When Co4GeSi3V2 (space group Amm2, orthorhombic) is calculated with r²SCAN, the lattice constant a is 5.145 Å, the lattice constant b is 5.138 Å, the lattice constant c is 9.729 Å, the density is 6.386 g/cm³ and the mean distance to the nearest neighbour is 2.313 Å.
We ran r²SCAN on CuLi14MnO9 (space group P3, trigonal) (+3% biaxial strain in the (0001) plane) and found that its lattice constant a is 5.920 Å, its lattice constant c is 7.764 Å, its density is 2.534 g/cm³, its mean distance to the nearest neighbour is 1.921 Å, its longest distance from Li to its first shell of neighbours is 2.535 Å and its strain normal to the (0001) plane is -2.181 %.
When C15b Cu4MgSn is calculated with r²SCAN, the lattice constant a is 6.992 Å, the density is 7.718 g/cm³, the mean distance to the nearest neighbour is 2.607 Å, the shortest distance from Cu to its first shell of neighbours is 2.461 Å and the longest distance from Cu to its first shell of neighbours is 2.483 Å. Measurements on it find a = 7.042 Å.
We ran r²SCAN on NbS (space group P-6m2, hexagonal) (+0.75% uniaxial strain along [1-100]) and found that its lattice constant a is 3.317 Å, its lattice constant c is 3.308 Å, its density is 6.614 g/cm³, its mean distance to the nearest neighbour is 2.526 Å, its shortest distance from S to its first shell of neighbours is 2.526 Å and its longest distance from S to its first shell of neighbours is 2.530 Å. In the lab, unstrained NbS (WC type, P-6m2) shows a = 3.32, c = 3.23 Å (S-poor, in equilibrium with Nb, X-ray powder diffraction).